First-principles data

Calculations on Na$_2$MnF$_6$ [Fm-3m] with PBEsol yield a mass per unit volume of 3.195 g/cc, an average nearest-neighbor distance ⟨d$_{NN}$⟩ of 2.005 Å, a lattice constant a of 7.645 Å and a ⟨d$_{NN}$⟩ (Na site, 12-fold coordination) of 2.705 Å.
Calculations on Pb$_4$C$_3$Ge [Pmm2] with rev-vdW-DF2 yield a mass per unit volume of 8.809 g/cc, an average nearest-neighbor distance ⟨d$_{NN}$⟩ of 2.296 Å, a lattice constant a of 2.841 Å, a unit-cell parameter b of 3.502 Å, a c-axis length of 17.76 Å and an average distance from the Pb site to the atoms in its nearest-neighbour shell of 2.647 Å.
Experiment gives unstrained CsPbBr3 (orthorhombic, Pnma) a density of 4.87 g/cm³ (300 K). Calculations on cubic perovskite cesium lead bromide (-3% uniaxial strain along [110]) with PBEsol yield a mass per unit volume of 4.811 g/cc, an average nearest-neighbor distance ⟨d$_{NN}$⟩ of 3.144 Å, a shortest Br nearest-neighbour distance of 2.922 Å, a maximum first-shell bond length around bromine of 2.934 Å and a mean strain normal to the load axis of 1.183 %.
Measurements on AlF3 (R-3c) find a density of 3.1 g/cm³ (trigonal) and a = 4.931, c = 12.446 Å (powder X-ray diffraction). With r²SCAN, we obtain for rhombohedral aluminium fluoride a mass per unit volume of 3.259 g/cc, an average nearest-neighbor distance ⟨d$_{NN}$⟩ of 1.801 Å, a lattice constant a of 4.874 Å, a c-axis length of 12.48 Å and a ⟨d$_{NN}$⟩ (Al site, 6-fold coordination) of 1.801 Å.
With PBEsol, we obtain for Mn$_3$ZnO$_4$ [R-3m] a mass per unit volume of 5.962 g/cc, an average nearest-neighbor distance ⟨d$_{NN}$⟩ of 2.167 Å, a lattice constant a of 3.073 Å, a c-axis length of 30.06 Å and a ⟨d$_{NN}$⟩ (Zn site, 6-fold coordination) of 2.153 Å.
Calculations on HfVO$_4$ [I-4m2] with PBEsol yield a mass per unit volume of 6.560 g/cc, an average nearest-neighbor distance ⟨d$_{NN}$⟩ of 1.955 Å, a lattice constant a of 3.860 Å, a c-axis length of 9.969 Å and a ⟨d$_{NN}$⟩ (V site, 6-fold coordination) of 1.950 Å.
Calculations on ordered Hf$_{0.5}$Zr$_{0.5}$SiO$_4$ [Pmm2] with PBE+D3(BJ) yield a mass per unit volume of 5.688 g/cc, an average nearest-neighbor distance ⟨d$_{NN}$⟩ of 1.866 Å, a lattice constant a of 3.012 Å, a unit-cell parameter b of 3.629 Å, a c-axis length of 12.12 Å and a ⟨d$_{NN}$⟩ (Si site, 4-fold coordination) of 1.813 Å.
Calculations on Cd$_2$AsCl [R3m] with PBE+D3(BJ) yield a mass per unit volume of 4.763 g/cc, an average nearest-neighbor distance ⟨d$_{NN}$⟩ of 2.619 Å, a lattice constant a of 4.457 Å, a c-axis length of 20.38 Å and a ⟨d$_{NN}$⟩ (Cl site, 3-fold coordination) of 2.795 Å.
Calculations on NaBiRu$_2$O$_6$ [P4/mmm] with r²SCAN yield a mass per unit volume of 7.415 g/cc, an average nearest-neighbor distance ⟨d$_{NN}$⟩ of 2.084 Å, a lattice constant a of 3.975 Å, a c-axis length of 7.515 Å and a ⟨d$_{NN}$⟩ (Na site, 12-fold coordination) of 2.867 Å.
With LDA, we obtain for Ge4SnS3Te2 [I4mm] a mass per unit volume of 5.548 g/cc, an average nearest-neighbor distance ⟨d$_{NN}$⟩ of 2.601 Å, a lattice constant a of 4.001 Å, a c-axis length of 28.44 Å and a ⟨d$_{NN}$⟩ (Ge site, 6-fold coordination) of 2.834 Å.
Measurements on Rb2PbCl6 (Fm-3m) find a = 10.22 Å (K2PtCl6 type (J1_1)). With r²SCAN, we obtain for Rb$_2$PbCl$_6$ (rubidium hexachloroplumbate) [Fm-3m] a mass per unit volume of 3.620 g/cc, an average nearest-neighbor distance ⟨d$_{NN}$⟩ of 2.782 Å, a lattice constant a of 10.27 Å and a ⟨d$_{NN}$⟩ (Pb site, 6-fold coordination) of 2.539 Å.
Calculations on TiSiO4 [I41md] with PBE yield a mass per unit volume of 4.143 g/cc, an average nearest-neighbor distance ⟨d$_{NN}$⟩ of 1.803 Å, a lattice constant a of 6.246 Å, a c-axis length of 5.753 Å and a ⟨d$_{NN}$⟩ (Ti site, 6-fold coordination) of 1.957 Å.
With PBE, we obtain for YLiOSe [P3m1] a mass per unit volume of 4.131 g/cc, an average nearest-neighbor distance ⟨d$_{NN}$⟩ of 2.179 Å, a lattice constant a of 3.970 Å, a c-axis length of 5.620 Å and a ⟨d$_{NN}$⟩ (Se site, 3-fold coordination) of 2.382 Å.
With r²SCAN, we obtain for HfNbN$_2$ [C2/m] a mass per unit volume of 11.15 g/cc and an average nearest-neighbor distance ⟨d$_{NN}$⟩ of 2.217 Å.
With PBEsol, we obtain for ZrGe3Si2N8 [Pm] a mass per unit volume of 4.554 g/cc, an average nearest-neighbor distance ⟨d$_{NN}$⟩ of 1.794 Å, a lattice constant a of 7.968 Å, a unit-cell parameter b of 3.075 Å, a c-axis length of 7.994 Å and a β (conventional cell) of 117.3 degrees.
With PBEsol, we obtain for ordered CuAl$_{0.5}$Ga$_{0.5}$O$_2$ [P-31m] a mass per unit volume of 5.726 g/cc, an average nearest-neighbor distance ⟨d$_{NN}$⟩ of 1.876 Å, a lattice constant a of 5.045 Å and a c-axis length of 11.36 Å.
Calculations on ordered Sr$_{0.5}$Ca$_{0.5}$F$_2$ [Fd-3m] with PBEsol yield a mass per unit volume of 3.848 g/cc, an average nearest-neighbor distance ⟨d$_{NN}$⟩ of 2.391 Å and a lattice constant a of 11.20 Å.
With PBEsol, we obtain for ZrLiPb$_2$ [P4/nmm] a mass per unit volume of 9.669 g/cc, an average nearest-neighbor distance ⟨d$_{NN}$⟩ of 2.911 Å, a lattice constant a of 4.261 Å, a c-axis length of 9.695 Å and a ⟨d$_{NN}$⟩ (Li site, 12-fold coordination) of 3.019 Å.
Calculations on GeScSbS$_4$ [I-4m2] with PBE yield a mass per unit volume of 3.930 g/cc, an average nearest-neighbor distance ⟨d$_{NN}$⟩ of 2.622 Å, a lattice constant a of 5.382 Å, a c-axis length of 10.72 Å and a ⟨d$_{NN}$⟩ (Sc site, 6-fold coordination) of 2.649 Å.
Calculations on TaNbS5 [Cmcm] with PBE yield a mass per unit volume of 2.988 g/cc, an average nearest-neighbor distance ⟨d$_{NN}$⟩ of 2.331 Å, a lattice constant a of 9.195 Å, a unit-cell parameter b of 11.41 Å, a c-axis length of 9.195 Å and a ⟨d$_{NN}$⟩ (S site, 2-fold coordination) of 2.351 Å.
Calculations on SnWSe$_4$ [P2/m] with rev-vdW-DF2 yield a mass per unit volume of 7.139 g/cc, an average nearest-neighbor distance ⟨d$_{NN}$⟩ of 2.581 Å, a lattice constant a of 5.804 Å, a unit-cell parameter b of 3.585 Å, a c-axis length of 6.923 Å and a β (conventional cell) of 93.06 degrees.
Calculations on ScCoH$_2$ [Pmmm] with PBEsol yield a mass per unit volume of 4.892 g/cc, an average nearest-neighbor distance ⟨d$_{NN}$⟩ of 1.720 Å, a lattice constant a of 2.740 Å, a unit-cell parameter b of 3.232 Å, a c-axis length of 4.059 Å and a ⟨d$_{NN}$⟩ (Co site, 4-fold coordination) of 1.635 Å.
Calculations on SnZn$_2$Se$_2$Te [P3m1] with rev-vdW-DF2 yield a mass per unit volume of 5.512 g/cc, an average nearest-neighbor distance ⟨d$_{NN}$⟩ of 2.605 Å, a lattice constant a of 4.071 Å, a c-axis length of 11.23 Å and a ⟨d$_{NN}$⟩ (Zn site, 6-fold coordination) of 3.011 Å.
In the lab, SnPTe3 (phase not stated) shows a density of 6.18 g/cm³. With rev-vdW-DF2, we obtain for SnPTe$_3$ [C2/m] a mass per unit volume of 5.331 g/cc, an average nearest-neighbor distance ⟨d$_{NN}$⟩ of 2.589 Å, a lattice constant a of 7.382 Å, a unit-cell parameter b of 12.67 Å, a c-axis length of 7.455 Å and a β (conventional cell) of 108.0 degrees.
Calculations on ordered In$_{0.75}$Al$_{0.25}$P$_{0.875}$As$_{0.125}$ [P3m1] with r²SCAN yield a mass per unit volume of 4.356 g/cc, an average nearest-neighbor distance ⟨d$_{NN}$⟩ of 2.486 Å, a lattice constant a of 4.106 Å, a c-axis length of 27.02 Å and a ⟨d$_{NN}$⟩ (In site, 4-fold coordination) of 2.544 Å.
With PBEsol, we obtain for BeCd$_3$O$_4$ [P3m1] a mass per unit volume of 6.204 g/cc, an average nearest-neighbor distance ⟨d$_{NN}$⟩ of 1.967 Å, a lattice constant a of 3.318 Å, a c-axis length of 11.52 Å and a ⟨d$_{NN}$⟩ (Cd site, 4-fold coordination) of 2.164 Å.
Measurements on CuSe (klockmannite, P63/mmc) find a density of 6.122 g/cm³ (298 K, X-ray density). With PBE+D3(BJ), we obtain for CuSe (copper(II) selenide) [Fm-3m] a mass per unit volume of 7.256 g/cc, an average nearest-neighbor distance ⟨d$_{NN}$⟩ of 2.536 Å, a lattice constant a of 5.072 Å and a minimum nearest-neighbour distance for Cu of 2.536 Å.
With LDA, we obtain for GaInN2 [Cm] a mass per unit volume of 6.779 g/cc, an average nearest-neighbor distance ⟨d$_{NN}$⟩ of 1.981 Å, a lattice constant a of 10.83 Å, a unit-cell parameter b of 6.658 Å, a c-axis length of 7.906 Å and a β (conventional cell) of 133.0 degrees.
With LDA, we obtain for HfCo3Si4 [Pm] a mass per unit volume of 8.111 g/cc, an average nearest-neighbor distance ⟨d$_{NN}$⟩ of 2.328 Å, a lattice constant a of 5.356 Å, a unit-cell parameter b of 3.700 Å, a c-axis length of 9.798 Å and a β (conventional cell) of 99.53 degrees.
With PBE, we obtain for Ta$_2$NbC$_3$ [C2/c] a mass per unit volume of 12.11 g/cc, an average nearest-neighbor distance ⟨d$_{NN}$⟩ of 2.231 Å, a lattice constant a of 5.483 Å, a unit-cell parameter b of 9.496 Å, a c-axis length of 5.483 Å and a β (conventional cell) of 109.4 degrees.
In experiments on HgS (red, hexagonal, P3121), the density is 8.17 g/cm³ (298 K). Calculations on HgS (mercury sulfide) [P6$_3$/mmc] with r²SCAN yield a mass per unit volume of 8.908 g/cc, an average nearest-neighbor distance ⟨d$_{NN}$⟩ of 2.790 Å, a lattice constant a of 3.881 Å, a c-axis length of 6.651 Å and a minimum nearest-neighbour distance for Hg of 2.790 Å.
Experiment gives PbSe (Fm-3m) a density of 8.269 g/cm³ (clausthalite, X-ray) and a = 6.124 Å (halite, 298 K). With PBEsol, we obtain for B1 lead selenide a mass per unit volume of 8.398 g/cc, an average nearest-neighbor distance ⟨d$_{NN}$⟩ of 3.047 Å, a lattice constant a of 6.094 Å and a ⟨d$_{NN}$⟩ (Se site, 6-fold coordination) of 3.047 Å.